compound	space group	system	experiment	method	remark	result
CsYAg8	C2/m	(010) surface, 7.1 Å film	-	PBE	-	density of states within about 0.2 eV of the Fermi level 0.432 states/eV per atom
Au2InSb	P21/m	-	-	r²SCAN+SOC	doubtful: it includes the strain energy of another functional's geometry	formation energy -0.1 eV/atom
Ga4AlAs5(100)	Imm2	8.1 Å thin film	-	r²SCAN+D3(BJ)	-	ionization potential 5.3 eV
monoclinic zirconium(IV) oxide(010)	-	5.2 Å thin film	bulk ZrO2 (monoclinic, P21/c): smallest direct gap 5.3 eV (electron energy loss spectroscopy)	vdW-DF-cx	-	calculated smallest direct gap 2.404 eV
Ti3CN2(100)	P21/m	10.5 Å thin film	-	LDA	-	work function 4.0 eV
LiCd	R-3m	-	-	PBE+D3	-	density of states within about 0.2 eV of the Fermi level 0.360 states/eV per atom; mean Fermi velocity 9.763 10⁵ m/s
ZnSiN2	P3m1	(11-20) surface, 9.2 Å film	-	HSE06@PBE	-	calculated smallest direct gap 2.418 eV
Ga2AlInO6	R3	-	-	SevenNet-l3i5 (machine-learned potential)	-	bulk modulus 187 GPa
GeSi3O8	C2	-	-	PBE0@PBE	-	calculated widest gap near the Fermi level 7.607 eV; calculated gap between filled and empty levels 7.607 eV
Ni2SeS(11-20)	P-6m2	7.1 Å thin film	-	PBE	-	density of states within about 0.2 eV of the Fermi level 1.046 states/eV per atom
Co2Ge	Pnma	-	-	PBE	-	density of states within about 0.4 eV of the Fermi level 1.021 states/eV per atom; spin polarisation near the Fermi level -17.11 %; largest spin moment on one atom 0.559 μB
HgZn5Te6	Cm	(010) surface, 19.5 Å film	-	HSE06@PBE	-	ionization potential 5.5 eV